r2SCAN+rVV10 run on NaCu2InI6 in C2 finished: volume = 33.6 Å³ per atom
r2SCANh run on ordered Ba0.2Ca0.8S in C2/m finished: volume = 25.1 Å³ per atom
r2SCAN run on KPO2F2 in P-4 finished: volume = 15.2 Å³ per atom [measured: KPO2F2 (Pnma): volume = 15.87 Å³/atom (diffraction)]
r2SCAN run on ScTaAl4 in F-43m finished: volume = 16.6 Å³ per atom
r2SCAN+D4 run on HgO in P4122 finished: volume = 19.1 Å³ per atom [measured: HgO (Imm2): volume = 16.13 Å³/atom (diffraction)]
r2SCANh run on KNaO in P4/nmm finished: volume = 16.0 Å³ per atom
PBE run on D022 NbPd3 finished: volume = 15.6 Å³ per atom [measured: volume = 15.01 Å³/atom (diffraction)]
r2SCAN run on MgTa2S4 in Pnnm finished: volume = 17.9 Å³ per atom